| formula | symmetry | case | theory | remark | result | experimental value |
|---|---|---|---|---|---|---|
| MnAl3 | - | (100) slab, about 9 Å thick, with Zn for the outermost Al | GGA-PBEsol | - | net magnetic moment 0.2 μB/atom | - |
| CaPdCuGa (11-20) surface | No. 160 | 4.3 Å film | HSE06 hybrid DFT | doubtful: it includes the strain energy of another functional's geometry | surface energy 1.0 J/m2 | - |
| AlNbO4 | No. 18 | - | GGA-PBEsol | - | theoretical widest gap near the Fermi level 2.285 eV; theoretical gap between filled and empty levels 2.285 eV | - |
| FeCoZn | - | (110) slab, about 10 Å thick, with Ni for the outermost Co | GGA-PBEsol | - | mean distance to the nearest neighbour 2.361 Å; height between the outermost atoms 8.425 Å; distance from a replaced site to the nearest atom of the rest of the film 2.335 Å | - |
| Ga2AlN3 | No. 20 | - | r2SCAN meta-GGA | - | theoretical band gap 3.0 eV | Ga2AlN3 (alloy, P63mc): band gap 4.09 eV (film, photoluminescence peak) |
| Y4ScAlO9 | No. 14 | - | r2SCAN meta-GGA | doubtful | hole mass (harmonic mean over directions) 3.794 m_e | - |
| sphalerite ZnTe (110) surface | - | 8.6 Å film | r2SCAN meta-GGA | - | electron affinity 3.1 eV | ZnTe (cubic, F-43m): electron affinity 3.5 eV |
| Nb3Rh | Pm-3n | - | N12 | - | density of states within about 0.4 eV of the Fermi level 0.939 states/eV per atom | - |
| TaTiV2Si2 | No. 99 | - | r2SCAN meta-GGA | - | density 7.410 g/cm³; mean distance to the nearest neighbour 2.540 Å; mean distance from Ta to its 5 nearest neighbours 2.602 Å; mean distance from Ti to its 5 nearest neighbours 2.602 Å | - |
| YbBi2O4Cl | P4/mmm | neutral O vacancy, 32-atom cell | r2SCAN meta-GGA | doubtful: the average over energy may be far from the value at the Fermi level itself, and can even change the other way | density of states within about 0.4 eV of the Fermi level 0.392 states/eV per atom | - |
| SrRuSi3 | I4mm | Al substituting for Si (4-fold site), 1 in 27 | PET-OMAD-S (machine-learned potential) | - | substitution energy 0.2 eV | - |
| Y4SiSe3 | No. 139 | - | MACE-MPA-0 (machine-learned potential) | - | lowest optical phonon at the zone centre (negative if imaginary) 79.73 cm⁻¹ | - |
| Pt2PdIn4 | No. 166 | - | HISS | - | density of states within about 0.2 eV of the Fermi level 0.369 states/eV per atom | - |
| GaN | - | (110) slab, about 8 Å thick, with Sc for the outermost Ga | HSEsol | - | electron affinity 2.0 eV | - |
| YAuO2 | No. 166 | - | SG4 | - | mean electron effective mass 0.40 m_e | - |
| Mg2Tl | P-62m | (10-10) surface, 7.0 Å film | r2SCAN meta-GGA | - | surface energy 0.6 J/m2 | - |